Simulation summary

Crystal & Space group & System & measured & Functional & Remark & Volume [Å³ per atom] \\
\hline
orthorhombic Ni$_{3}$Ti & Fmmm & - & Ni3Ti (P63/mmc): volume 11.67 Å³/atom (diffraction) & PBEsol & doubtful: it relaxed to a cell whose proportions differ from the given one's by over 8% & 11.3 \\
monoclinic ordered AcLuTe$_{2.5}$S$_{0.5}$ & Cm & - & - & HSE06 & - & 32.9 \\
tetragonal NiTa$_{2}$ & P4/nmm & - & NiTa2 (I4/mcm): volume 15.55 Å³/atom (diffraction) & EAM (force field) & - & 15.6 \\
orthorhombic HfTa$_{2}$Si$_{6}$ & C222 & - & - & LDA & - & 14.5 \\
hexagonal Ti$_{4}$C$_{2}$SbAs & P$\bar{6}$m2 & - & - & r2SCAN & - & 14.1 \\
orthorhombic PdK$_{2}$O$_{2}$ & Immm & - & - & PBEsol & - & 15.8 \\
omega-iron & - & - & Fe (Im-3m): volume 11.78 Å³/atom (diffraction) & BLYP & - & 12.5 \\
tetragonal GaCuV$_{2}$ & P4/mmm & - & - & revTPSS & - & 12.7 \\
monoclinic NiCo$_{3}$Rh$_{2}$ & C2/m & - & - & HSE06 & - & 12.8 \\
cubic Au$_{4}$CaSb & F$\bar{4}$3m & - & - & PBEsol & - & 20.3 \\
Mg3Zn2S3Se2 & R3m & at 1 GPa & - & r2SCAN & - & 22.4 \\
tetragonal Ru$_{2}$MoHf$_{3}$ & P4/mmm & - & - & MACE-MPA-0 (machine-learned potential) & - & 17.6 \\
rhombohedral GaCdSbS & R3m & - & - & MACE-MPA-0 (machine-learned potential) & - & 28.1 \\
monoclinic Ag$_{2}$SiS$_{3}$ & Cc & -3% uniaxial strain along [010] & - & AM05 & - & 20.8 \\
monoclinic ordered In$_{0.5}$Al$_{0.25}$Ga$_{0.25}$Te & Cm & - & - & PBEsol & - & 29.5 \\
MnP-type nickel monosilicide & - & +4.5% biaxial strain in the (001) plane & unstrained NiSi (Pnma): volume 12.09 Å³/atom (diffraction) & PET-OMat-S (machine-learned potential) & - & 12.6 \\
orthorhombic Hg$_{2}$PbZnSeTe$_{3}$ & Pmm2 & - & - & MACE-MPA-0 (machine-learned potential) & - & 35.7 \\
triclinic ordered In$_{0.25}$Ga$_{0.75}$SeI & P1 & - & - & PET-OMat-S+D3(BJ) (machine-learned potential) & - & 31.9 \\
hexagonal ordered Si$_{0.5}$Sn$_{0.5}$ & P$\bar{6}$m2 & at 1 GPa & - & PET-OMAD-S (machine-learned potential) & - & 26.4 \\
tetragonal Mg$_{4}$PbSeTe$_{4}$ & I4/mmm & - & - & HISS+SOC & - & 26.7 \\
cubic AlCoIrTi & F$\bar{4}$3m & at 16 GPa & - & PBEsol & - & 12.4 \\
orthorhombic Al$_{2}$GaLa$_{2}$Ge & Amm2 & - & - & r2SCAN & - & 24.1 \\
monoclinic ordered Sr$_{2.5}$Ca$_{0.5}$Ag$_{2}$Zn & C2/m & at 8 GPa & - & PBEsol & - & 23.2 \\
tetragonal Cu$_{2}$RhMg$_{3}$ & P4/mmm & - & - & r2SCAN & - & 15.1 \\